Computed values

When YPtSn2 (P4/mmm) is calculated with DFT (PBEsol), the density of states within about 0.2 eV of the Fermi energy is 0.497 states/eV per atom. When SiGe7 (Pmm2) is calculated with r2SCAN meta-GGA, the calculated direct band gap is 0.725 eV. We ran DFT (PBE) on Ba2Hf2SiCl5 (Immm) (remark: doubtful: it includes the strain energy of another functional's geometry) and found that its ΔE_f is -1.53 eV per atom. We ran r2SCAN meta-GGA on sodium disulfide (#225) and found that its density of states within about 0.2 eV of the Fermi energy is 1.795 states/eV per atom and its average Fermi velocity is 2.104 10⁵ m/s. When HFeO₂ (#2) (pressurized to 6 GPa) is calculated with DFT (PBEsol) (remark: doubtful), the effective mass of electrons is 4.68 m₀. We ran r2SCAN meta-GGA on Sn₂CSi₅ (#35) (-0.75% axial strain in the [010] direction) and found that its E_strained − E_unstrained is 0.553 meV/atom and its applied uniaxial stress (σ > 0 for tension) is -1.141 GPa. We ran HSE06@PBE on CaPbAl4Se8 (P422) and found that its calculated direct band gap is 3.494 eV. When Zr₂HfSiO₈ (#65) (lattice fixed to that of Zr₂TiSiO₈) is calculated with DFT (PBE), the m_h* (harmonic average over directions) is 2.162 m₀. We ran DFT (PBE) on Dy5Ni2In4 (Pbam) and found that its cell volume per atom is 23.4 Å3/atom. When α-tungsten(VI) oxide (#129) (+1.5% axial strain in the [001] direction) is calculated with DFT (PBEsol) (remark: without LO-TO splitting), the highest phonon wavenumber at q = 0 (without LO–TO splitting) is 1038 cm-1. When a 2D sheet of BiSbSeTe₂ is calculated with DFT (PBE) (remark: doubtful), the valence band maximum below the vacuum level is 5.29 eV. We ran PET-OMat-S (machine-learned potential) on HfZrNb₃N₅ (#44) (remark: without LO-TO splitting) and found that its highest phonon wavenumber at q = 0 (without LO–TO splitting) is 565 cm-1. We ran MACE-MPA-0 (machine-learned potential) on NiSi (P213) (on the lattice of RuSi) and found that its speed of sound (longitudinal, polycrystalline) is 4.013 km s⁻¹, its transverse wave speed c_T in a polycrystalline solid is 1.885 km s⁻¹ and its elastic Debye temperature θ_D is 267.6 K. When unstrained NiSi (Pnma) is measured, the Debye temperature is 497 K (single crystal, calorimetric, T^3 term of the low-temperature specific heat). We ran DFT (PBEsol) on Ga₃P₂Sb (#156) and found that its elastic constant C44 is 36.14 GPa, its polycrystalline Poisson's ratio ν (Hill average) is 0.262, its calculated Vickers hardness (empirical relation) is 5.865 GPa, its speed of sound (longitudinal, polycrystalline) is 5.024 km s⁻¹, its transverse wave speed c_T in a polycrystalline solid is 2.853 km s⁻¹ and its elastic Debye temperature θ_D is 333.1 K. We ran PBE+D3(BJ) on InGaSSe (#187) (under biaxial strain of -1% in the (0001) plane) and found that its unit cell dimension a is 3.767 angstrom, its lattice parameter c is 16.11 angstrom, its density ρ is 4.958 g/cc, its ⟨d_NN⟩ is 2.500 angstrom, its shortest In–neighbor distance in the first coordination shell is 2.606 angstrom and its largest In–ligand distance in the first coordination shell is 2.776 angstrom. We ran PET-OMat-S+D3(BJ) (machine-learned potential) on In₂YAlN₄ (#42) and found that its cell volume per atom is 14.7 Å3/atom. When boron nitride (#187) (+3% uniaxial deformation along [112̄0], cell otherwise fixed) is calculated with DFT-LDA, the lowest optical phonon frequency at Γ (imaginary shown as negative) is 59.88 cm-1. When Ba₂ZnAs₂ (#72) is calculated with DFT (PBEsol), the density ρ is 5.495 g/cc, the ⟨d_NN⟩ is 2.829 angstrom, the unit cell dimension a is 6.823 angstrom, the lattice constant b is 13.35 angstrom, the lattice parameter c is 6.502 angstrom and the mean distance d_avg of the 2 nearest atoms from the As site is 2.574 angstrom. Experimentally, it has a = 6.878, b = 13.399, c = 6.541 Å (200 K, diffraction, on the paper's own axes). When PtPdRu2Si4 (Pm) is calculated with MACE-MPA-0 (machine-learned potential), the lowest optical phonon frequency at Γ (imaginary shown as negative) is 87.08 cm-1. We ran PET-OMAD-S (machine-learned potential) on ScAl₃N₄ (#9) and found that its ΔE_f is -1.50 eV per atom. We ran DFT (PBEsol) on InGa₅P₆ (#156) (remark: without LO-TO splitting) and found that its highest phonon wavenumber at q = 0 (without LO–TO splitting) is 384 cm-1. We ran r2SCAN meta-GGA on KNaH₂S₂ (#6) (-1.5% (001) biaxial strain, out-of-plane dimension fixed) (remark: without LO-TO splitting) and found that its highest phonon wavenumber at q = 0 (without LO–TO splitting) is 2650 cm-1. When AsSbSe₃ (#160) is calculated with HSE06 hybrid DFT (remark: doubtful: the step to a band edge, which was taken from another method's bands, may not hold here), the calculated direct band gap is 0.361 eV. When Hf₃SiSe₈ (#12) is calculated with PET-MAD-S 1.6 (machine-learned potential) (remark: without LO-TO splitting), the highest phonon wavenumber at q = 0 (without LO–TO splitting) is 304 cm-1. We ran PBE+D3(BJ) on β-In2Se3 (R-3m) (+1.5% biaxial strain in the (0001) plane) and found that its cell volume per atom is 25.1 Å3/atom. In the lab, unstrained In2Se3 (R-3m) shows a volume of 27.85 Å³/atom (diffraction). When lithium aluminum selenide (#33) is calculated with DFT-LDA, the cell volume per atom is 22.3 Å3/atom. We ran AM05 on Ni₂CuZn₃ (#123) (under biaxial strain of +2% in the (110) plane) and found that its density of states within about 0.2 eV of the Fermi energy is 0.353 states/eV per atom. We ran SCAN on Sr₃Hf₂ZrO₉ (#123) and found that its calculated E_gap is 4.03 eV. We ran PBE+D3(BJ) on trigonal Te (P3121) (+1.5% biaxial strain in the (0001) plane) and found that its E_strained − E_unstrained is 1.687 meV/atom and its mean in-plane stress (negative in compression) is 0.566 GPa. We ran DFT (PBEsol) on SnPdTe2S2 (P2/m) and found that its density of states within about 0.2 eV of the Fermi energy is 0.257 states/eV per atom. We ran PBE+D3(BJ) on Mo2PS2 (R-3m) (at 3 GPa) and found that its unit cell dimension a is 3.100 angstrom, its lattice parameter c is 27.33 angstrom, its density ρ is 6.284 g/cc, its ⟨d_NN⟩ is 2.388 angstrom, its shortest S–neighbor distance in the first coordination shell is 2.349 angstrom and its largest S–ligand distance in the first coordination shell is 2.349 angstrom. When HgGeSe₂ (#31) (under biaxial strain of -2.4% in the (001) plane) is calculated with DFT (PBE) (remark: doubtful: it relaxed to a cell whose proportions differ from the given one's by over 8%), the cell volume per atom is 25.3 Å3/atom.